Calculated properties

Mo$_2$S$_3$Se (Cm), isolated sheet, 1-layer / HSE06@PBE (remark: doubtful) / IP: 5.66 eV
SnPb$_3$SSe$_2$Te (Pmmm), Te$_{S}^{×}$, 32-atom host supercell, chemical potentials taken from the elemental phases / PBEsol / E$_{form}$: 0.70 eV
GeSi$_3$O$_8$ (C2), v$_{O}^{×}$ (site 4 of 4), 24 atoms per supercell / PBE / calculated largest energy gap near the Fermi level: 4.495 eV / calculated ε(lowest unoccupied) − ε(highest occupied): 4.495 eV
HfNCl (Pmmn), neutral N vacancy, 24-atom cell / r2SCAN+rVV10 (remark: doubtful) / cell spin magnetic moment: 0.488 μB / max. atomic spin moment m$_s$: 0.075 μB
hafnium(IV) oxide (100) (P4$_2$/nmc), film 8.9 angstroms in thickness / LAK / IP: 5.39 eV
AlP (Imm2), neutral P vacancy, under -1% of biaxial strain in the (110) plane, 32-atom cell, Al-rich / PET-OMat-S (machine-learned potential) / E$_{form}$: 2.44 eV
CdI2-type hafnium(IV) selenide, Zr$_{Hf}$, 1 out of 9 / PBE+D3(BJ) / unit-cell edge length a: 3.720 Å / c-axis lattice parameter: 6.079 Å / mean dopant–neighbour distance over the 6 closest atoms: 2.683 Å / change in average atomic volume: -0.035 %
PbCl2-type ThS2 (Pnma), (001) surface, 8.6 Å film / PBE0 / calculated bandgap: 4.62 eV
indium monobismuthide (100) (P4/nmm), film 9.9 angstroms in thickness / PBE / electron work function: 3.95 eV
cubic zinc monosulfide (110), film 11.4 angstroms in thickness / PBE0@PBE / IP: 7.26 eV [lab value: ionisation energy = 7.5 eV ((110) face, photoemission)]
hexagonal rhenium diboride (P6$_3$/mmc) / r2SCAN+SOC / near-Fermi-level density of states (DOS, window half-width ≈ 0.4 eV): 0.214 states/eV per atom
Hf$_5$ZrN$_6$ (hafnium zirconium nitride) (P$\bar{3}$m1), v$_{Hf}^{×}$ (site 2 of 3), 36-atom host supercell, chemical potentials taken from the elemental phases / SevenNet-l3i5 (machine-learned potential) / E$_{form}$: 2.20 eV
CdMgSSe (11$\bar{2}$0) (P3m1), film 8.3 angstroms in thickness / PBE / IP: 6.34 eV
beta-indium(II) selenide, isolated sheet, 3-layer / rev-vdW-DF2 / IP: 5.77 eV
TiSTe (P3m1), isolated sheet, 3-layer / r2SCAN (remark: doubtful) / near-Fermi-level density of states (DOS, window half-width ≈ 0.2 eV): 0.316 states/eV per atom
BN (Fmm2), sheet, 1 layer / GLLB-SC / calculated bandgap: 7.89 eV [lab value: BN (hexagonal, P63/mmc): band gap = 5.9 eV (monolayer, 298 K, approximate value)]